Simulation summary

HSE06 run on PdTeBr6 (C2/c) finished: calculated VBM–CBM gap = 1.91 eV
r2SCAN+rVV10 run on CdCl2-type nickel(II) chloride finished: largest site-resolved magnetic moment = 1.59 μ_B, volume magnetization μ0M = 0.00 T, energy gain of the FM state over the most stable alternative spin configuration = -1 meV per magnetic atom; vs observed: ordered moment 2.11 μB (for Ni)
r2SCAN run on Cu4Pd3Ni (Im-3m, cubic) finished: enthalpy of formation = -0.03 eV/atom
r2SCAN run on Ir3FeZr8 (C222, orthorhombic) finished: magnetization M = 0.00 Bohr magnetons per atom
r2SCAN run on AlNaSi2O6 jadeite finished: modulus of elasticity in shear = 88 GPa, Young's modulus E = 219 GPa; vs observed: shear modulus 84 GPa (clinopyroxene)
r2SCAN+rVV10 run on Mn2CoK2S4 (C222, orthorhombic) finished: largest site-resolved magnetic moment = 3.98 μ_B, volume magnetization μ0M = 0.00 T, energy gain of the FM state over the most stable alternative spin configuration = -349.9 meV per magnetic atom
r2SCAN+U run on inverse spinel nickel gallate (Imma, orthorhombic) finished: cell volume per atom = 10.1 Å^3/atom
r2SCAN+rVV10 run on BiCaI3 (P21/m, monoclinic) finished: cell volume per atom = 40.2 Å^3/atom
vdW-DF3-opt2 run on CuPO4 (C2/c, monoclinic) (remark: the crystal is unstable) finished: ΔE for O2 release = -0.69 eV per molecule
r2SCAN run on lithium zinc arsenide (P63mc, hexagonal) finished: calculated density = 4.79 g cm⁻³, E_compound − E_competing phases = 14 meV atom⁻¹, crystal binding energy relative to isolated atoms = 2.59 eV/atom; vs observed: LiZnAs (zincblende, F-43m): density 4.58 g/cm³
r2SCANh run on HgBaTl2F6 (R-3, rhombohedral) finished: enthalpy of formation = -2.46 eV/atom
r2SCAN+U run on TiCrNaO4 (P1, triclinic) finished: calculated density = 3.66 g cm⁻³
r2SCAN+U run on V2Li3O5 (C2/c, monoclinic) finished: cell volume per atom = 8.4 Å^3/atom
r2SCAN run on Pd3Ni (Pm-3m, cubic) finished: cell volume per atom = 14.0 Å^3/atom
r2SCAN run on B7C2N7 (R3m, rhombohedral) finished: enthalpy of formation = -1.07 eV/atom
PBE run on CaNi3 (R-3m) finished: calculated VBM–CBM gap = 0.00 eV; vs observed: band gap 0 eV (a metal, no gap)